Computed values

Calculations on Mo (Im-3m) (+1.6% biaxial strain in the (111) plane) with EAM (force field) yield an energy relative to the unstrained cell of 10.63 meV/atom and a mean in-plane stress, positive in tension of 6.746 GPa.

With r²SCAN+D3(BJ), we obtain for AgKO2 (C2/c) (remark: without LO-TO splitting) a top optical phonon of 599 cm-1.

Calculations on Bi5Al3Ga2 (I-4m2) (on the lattice of Ga2Al3Sb5) with PET-OMat-S+D3(BJ) (machine-learned potential) (remark: without LO-TO splitting) yield a top optical phonon of 343 cm-1.

With BEEF-vdW, we obtain for SbAsO4 (I4_1/a) a hole mass (harmonic mean over directions) of 1.089 m_e.

Calculations on ScRbSe2 (R-3m) with HSE06 yield a calculated band gap of 2.36 eV.

With PBEsol, we obtain for Ba3Sb2 (P-3m1) an energy of formation of -1.05 eV/atom. In experiments on Ba3Sb2 (phase not stated), the formation enthalpy is -175 kcal/mol (298 K).

Calculations on Ta3W5 (Cmmm) with r2SCAN yield an electron-phonon coupling constant λ of 0.198 and an electrons' mean free path at 300 K of 21.80 nm.

With PBEsol, we obtain for Na2MgHgF6 (R3) a shear modulus (Hill average) of 20.68 GPa, a Young's modulus (Hill average) of 55.67 GPa, an elastic constant C11 of 95.85 GPa, an elastic constant C12 of 53.40 GPa and an elastic constant C13 of 45.50 GPa.

With HSE06, we obtain for Sn2PbSi (P-6m2) (-3% uniaxial strain along [0001]) a calculated band gap of 0.00 eV.

Calculations on RbKHgTe (I-4m2) with BEEF-vdW yield a volume of 41.2 Å³/atom.

With HSE06, we obtain for kesterite-type SnMnCu2S4 (on the lattice of Cu2MgSnS4) a largest spin moment on one atom of 4.373 μB. When unstrained SnMnCu2S4 (I-42m) is measured, the ordered moment is 4.28 μB (single crystal, for Mn, 2 K, single-crystal neutron diffraction).

With r²SCAN+D3(BJ), we obtain for Y2Ba3S6 (I4/mmm) a volume of 30.0 Å³/atom.

With SOGGA11, we obtain for InGa2NAs2 (Cm) a density of states within about 0.4 eV of the Fermi level of 0.108 states/eV per atom.

Calculations on InHCl (I4/mmm) with LDA yield an energy of formation of -0.64 eV/atom.

With r2SCAN, we obtain for CsLuO2 (P63/mmc) a lowest optical phonon at the zone centre (negative if imaginary) of 47.73 cm⁻¹.

With WC, we obtain for WZr2Si2 (P4/mbm) a calculated band gap of 0.00 eV.

With PET-OMAD-S (machine-learned potential), we obtain for Y2InSc2N5 (I4mm) (remark: without LO-TO splitting) a top optical phonon of 634 cm-1.

Calculations on Ga2Au2S3Se (C2) with r2SCAN yield an energy of formation of -0.47 eV/atom.

With GW (G0W0 from PBE), we obtain for Li2GeN2 (I4/mmm) a calculated smallest direct gap of 3.735 eV.

With HSE12s, we obtain for CdAu2SiTe4 (I-42m) a volume of 30.8 Å³/atom.

Calculations on Ruddlesden-Popper ZrBa2O4 (I4/mmm) (+2.25% shear strain between [110] and [001]) with PBEsol yield a lowest optical phonon at the zone centre (negative if imaginary) of 77.98 cm⁻¹.

Calculations on GaAuMg (F-43m) with MS2 yield an energy of formation of -0.40 eV/atom.

With r2SCAN, we obtain for Al4CuPdCa2 (Amm2) a volume of 19.6 Å³/atom.

With r2SCAN, we obtain for GeGa2O4 (Ama2) (-2% biaxial strain in the (010) plane) a static permittivity of 9.5.

Calculations on Pb3SnS2Se2 (Cmmm) (at 2 GPa) with PBEsol yield a volume of 25.7 Å³/atom.

Calculations on Si3C (P3m1) (at 6 GPa) with Tersoff (force field) yield a volume of 13.9 Å³/atom.

With AM05, we obtain for AlFeCr2 (Pmmm) a density of states within about 0.4 eV of the Fermi level of 1.136 states/eV per atom and a largest spin moment on one atom of 0.000 μB.

Calculations on ZrWIr6 (P4/mmm) (on the lattice of TaWIr6) with HSE06 yield a calculated band gap of 0.00 eV.

With LDA, we obtain for AgCs3Te (P6_3/m) (-1% uniaxial strain along [0001]) (remark: doubtful) a density of states within about 0.2 eV of the Fermi level of 0.348 states/eV per atom.

Calculations on TiHf2Se3S3 (P1) (at 4.5 GPa) with LDA yield a calculated band gap of 0.00 eV.

With EAM (force field), we obtain for TaPt (Cmcm) (+3% biaxial strain in the (010) plane) a volume of 17.6 Å³/atom.

With r²SCAN-L, we obtain for NiHfP (P-6m2) a density of states within about 0.2 eV of the Fermi level of 0.546 states/eV per atom and a mean Fermi velocity of 4.154 10⁵ m/s.